According to SG4, beta-Si3N4 [P63/m] (-2% uniaxial strain along [0001]) has a mean atomic volume of 10 A^3/atom. In experiments on unstrained Si3N4 (P63/m), the volume is 10.42 Å³/atom (diffraction).
According to PET-MAD-S 1.6 (machine-learned potential), Au2 Ca1 Sr1 Zn1 [Imm2] (-1% uniaxial strain along [001]) has a mean atomic volume of 24 A^3/atom.
According to rev-vdW-DF2, rhombohedral graphite (carbon) (-1.6% biaxial strain in the (0001) plane) has a mean atomic volume of 8 A^3/atom. As measured, unstrained C (R-3m) has a volume of 8.74 Å³/atom (diffraction).
According to r2SCAN+D3(BJ), O4 Pt1 Sr1 Zn1 [P2/m] has a mean atomic volume of 14 A^3/atom.
According to PBEsol, ordered In<sub>0.5</sub>Ga<sub>0.5</sub>Sb<sub>0.5</sub>P<sub>0.5</sub> [Cm] has a mean atomic volume of 27 A^3/atom.
According to r2SCAN, strontium aluminum niobate (Sr<sub>2</sub>AlNbO<sub>6</sub>) [I4/m] (remark: doubtful) has a mean atomic volume of 12 A^3/atom.
At the SCAN+rVV10 level, CsKAg2O4 [C2] (-3% biaxial strain in the (001) plane) shows a mean atomic volume of 21 A^3/atom.
At the r2SCAN level, Al3 Hf2 Pt1 [Cmmm] shows a mean atomic volume of 17 A^3/atom.
At the vdW-DF3-opt2 level, tin selenide (SnSe) [Fmm2] (at 4 GPa) shows a mean atomic volume of 26 A^3/atom. When SnSe (Fm-3m) at ambient pressure is measured, the volume is 27.27 Å³/atom (diffraction).
According to PBEsol, Ag1 Na1 Se4 Y2 [P2/m] (-2% uniaxial strain along [010]) has a mean atomic volume of 24 A^3/atom.
According to LDA, Li2SrSnTe2Se2 [Fmm2] has a mean atomic volume of 26 A^3/atom.
According to WC, Nb1 Ta2 W5 [I4/mmm] has a mean atomic volume of 16 A^3/atom.
According to MACE-MPA-0 (machine-learned potential), Ru3Rh [Pmm2] has a mean atomic volume of 14 A^3/atom.
At the SevenNet-0 (machine-learned potential) level, As1 Ca2 Mg1 N1 [P4/mmm] shows a mean atomic volume of 20 A^3/atom.
According to PBEsol+D3, Bi1 Br6 Li2 Na1 [R-3] (+1.5% biaxial strain in the (0001) plane) has a mean atomic volume of 27 A^3/atom.
According to MACE-MPA-0 (machine-learned potential), In4 O8 Sn1 [C2/m] has a mean atomic volume of 15 A^3/atom.